AgBiS2 [#160] | GW (G0W0@HSE06) | calculated direct band gap: 2.597 eV
C12H8AuN5O3 [#5] | DFT (LDA) | calculated direct band gap: 1.289 eV
Sr2Ag2PtO2Se2 [#139] | DFT-HSE06 (remark: doubtful) | calculated direct band gap: 0.563 eV
BaAgAlF6 [#149], at p = 1.5 GPa | rSCAN | calculated direct band gap: 3.596 eV
CsNa2P [R-3m], on the lattice of CsNa2As | HSEsol | calculated direct band gap: 0.806 eV | m_h* (harmonic average over directions): 0.391 mₑ
K2TlAs [Amm2] | CAM-B3LYP | calculated direct band gap: 2.916 eV
PbFCl-type CaFCl, +2.4% (001) biaxial strain, out-of-plane dimension fixed | DD-r2SCANH | calculated direct band gap: 9.373 eV
thiogallate-type CdAl2Se4, +0.8% isotropic strain within the (001) plane | DFT-PBEsol | calculated direct band gap: 2.006 eV; vs experimental value: unstrained CdAl2Se4 (I-4): band gap = 3.08 eV (13 K, optical energy gap)
MgHgZn2Te2Se2 [P1] | DD-RSH-CAM | calculated direct band gap: 2.014 eV
K3InH2F4 [#12] | DFT-HSE06 | calculated direct band gap: 6.554 eV
orthorhombic KNbO3 | DFT-HSE06 | calculated direct band gap: 4.229 eV
CdZn2SeTe2 [#156], under uniaxial strain of -0.75% in the [11-20] direction | TPSSh | calculated direct band gap: 0.866 eV
K3Ag2AuAs2 [C2/m], +2.4% biaxial strain in the (001) plane, other dimensions held | DFT-HSE06 | calculated direct band gap: 1.700 eV
C6H8N2O2 [#14], +2% isotropic strain within the (010) plane | SOGGA | calculated direct band gap: 2.410 eV
In3AlAs2Sb2 [P-4m2], +1.2% uniaxial strain along [100] | DFT-HSE06 | calculated direct band gap: 0.501 eV
BiO2 [#15], +1.5% isotropic strain within the (100) plane | optB88-vdW | calculated direct band gap: 1.083 eV; vs experimental value: unstrained BiO2 (monoclinic, C2/c): optical gap = 2.0 eV (powder, UV-Vis diffuse reflectance)
C6H16B2Cl4N2 [#2] | HSE06+D3 | calculated direct band gap: 7.529 eV
Al8P5As3 [Amm2], Amm2 order with 54% unlike pairs | DFT-HSE06 | calculated direct band gap: 2.123 eV | E_rel (reference: Amm2 ordering, 38% unlike pairs): 0.342 meV/atom
spinel Y2CdS4 | DFT (LDA) | calculated direct band gap: 0.827 eV
C18H8N4O2 [P21/c], at 1 GPa | DSH | calculated direct band gap: 2.977 eV
Pb2Lu2O5 [#123] | DFT (LDA) | calculated direct band gap: 0.491 eV
SrCo2Ga2 [#70] | DFT-r2SCAN (remark: doubtful: the gap is so narrow that the bands may be crossed or inverted) | calculated direct band gap: 0.135 eV
WOBr4 [#79], -1.5% isotropic strain within the (001) plane | B3PW91 | calculated direct band gap: 2.086 eV
Tl2CdTe2 [P21/m] | DFT-HSE06 | calculated direct band gap: 0.480 eV
1T-HfSe2 [#164], under uniaxial strain of +4.5% in the [1-100] direction | B1WC | calculated direct band gap: 1.974 eV; vs experimental value: unstrained HfSe2 (1T, P-3m1): smallest direct gap = 2.02 eV (reflectivity)
C18H14O2Te2 [P-1] | r2SCAN+D4 | calculated direct band gap: 0.919 eV
SrCuAs [#109], lattice parameters set to BaCuAs values | r2SCAN+SOC (remark: doubtful: the gap is so narrow that the bands may be crossed or inverted) | calculated direct band gap: 0.151 eV
stibnite Sb2S3, +0.75% isotropic strain within the (100) plane | Hartree-Fock | calculated direct band gap: 6.934 eV; vs experimental value: unstrained Sb2S3 (Pnma): smallest direct gap = 1.72 eV (single crystal, optical absorption)
Ag3AlGa2S6 [#159], +2.4% [11-20] uniaxial strain, lateral dimensions fixed | DFT-HSE06 | calculated direct band gap: 2.218 eV
In3Se2S [P3m1], at 1.5 GPa | r2SCAN+D3(BJ) | calculated direct band gap: 0.952 eV
TiZr2S5Se [#8], -0.75% isotropic strain within the (001) plane | HSE06+D3(BJ) | calculated direct band gap: 1.303 eV | median optical transition energy: 4.105 eV
Li2O [Pnma], +1.5% uniaxial strain along [001], other dimensions held | PBEsol+D3(BJ) | calculated direct band gap: 5.514 eV